Calculated properties

Measurements on Li (R-3m) find a volume of 21.06 Å³/atom (20 K, diffraction). At the MEAM (force field) level, Sm-type Li shows a volume of 21.3 Å³ per atom.

At the DFT-PBEsol level, MnScLi2S4 in P2/m shows a density of states within about 0.4 eV of the Fermi level of 0.262 states/eV per atom, a spin polarisation near the Fermi level of 61.58 % and a largest spin moment on one atom of 3.613 μB.

At the HISS level, a (1 0 0) slab of Ru2ScP2 in I4/mmm (film thickness 7.9 Å) (remark: doubtful: it includes the strain energy of another functional's geometry) shows a surface energy of 2.27 J/m².

According to DFT-HSE06, GaAlInP2As in C2 has a shear modulus (Hill average) of 43.48 GPa, a Young's modulus (Hill average) of 109.8 GPa, an energy of mixing from InAl2P2As and InGa2P2As in the Imm2 structure of 1.499 meV/atom, a Poisson's ratio (Hill average) of 0.263, a Vickers hardness (empirical estimate) of 6.565 GPa and a longitudinal speed of sound in a polycrystal of 5.666 km/s.

At the r2SCAN+D3(BJ) level, a sheet of Ga2SeS in R3m (1 layer) shows a mean distance to the nearest neighbour of 2.393 Å, a height between the outermost atoms of 4.669 Å and a lattice constant a of 3.664 Å.

According to DFT-r2SCAN, GaAl2In2P3S3 in Pmm2 has a mean distance from Al to its 4 nearest neighbours of 2.345 Å.

According to DFT-HSE06, a (1 1 0) slab of SrHN in I4mm (film thickness 10.6 Å) has a calculated band gap of 1.88 eV.

According to WC, Sn3PbTe4 in Cmmm has a shear modulus (Hill average) of 30.25 GPa, a Young's modulus (Hill average) of 75.57 GPa, a Poisson's ratio (Hill average) of 0.249, a longitudinal speed of sound in a polycrystal of 3.614 km/s, a transverse speed of sound in a polycrystal of 2.090 km/s and an elastic Debye temperature of 217.1 K.

At the DFT-HSE06 level, ordered In0.8Ga0.2P0.2Sb0.8 in Cm shows a calculated widest gap near the Fermi level of 0.327 eV and a calculated gap between filled and empty levels of 0.327 eV.

At the WC level, a (0 0 1) slab of SnNa4Se4 in P-421c (film thickness 14.5 Å) (remark: doubtful: it includes the strain energy of another functional's geometry) shows a surface energy of 0.36 J/m².

According to SCAN+rVV10, a neutral vacancy on the Mg sublattice (V_Mg) (site 1 of 2) in FeRuMg2O6 in R3 (40-atom supercell, referenced to the pure elements) (remark: doubtful: it includes the strain energy of another functional's geometry) has a formation energy of 7.64 eV.

At the DFT-r2SCAN level, Si substituting for Al in Zr5Cu2Al in C2/m (1 in 4) shows a substitution energy of -0.32 eV.

At the DFT-HSE06 level, ordered SrZn0.5Hg0.5O2 in P2/m shows a density of 5.278 g/cm³, a mean distance to the nearest neighbour of 2.021 Å, a mean distance from Zn to its 2 nearest neighbours of 1.766 Å and a mean distance from Hg to its 2 nearest neighbours of 1.962 Å.

According to DFT-HSE06, a neutral vacancy on the Co sublattice (V_Co) (next to 4 Fe, 5 Ni and 3 Pt) in Ni4Pt3Co2Fe3 in Pm (24-atom supercell) has a density of states within about 0.4 eV of the Fermi level of 0.285 states/eV per atom, a spin polarisation near the Fermi level of -26.95 % and a largest spin moment on one atom of 3.523 μB.

According to PBEsol+SOC, Sb on the Ti site (Sb_Ti) in RhTi2 in I4/mmm (25% Sb-doped) has a density of states within about 0.4 eV of the Fermi level of 0.801 states/eV per atom.

At the DFT-HSE06 level, Nb on the Cu site (Nb_Cu) in L12 CuAu3 (on 1 of 8 sublattice sites) shows a substitution energy of 1.17 eV.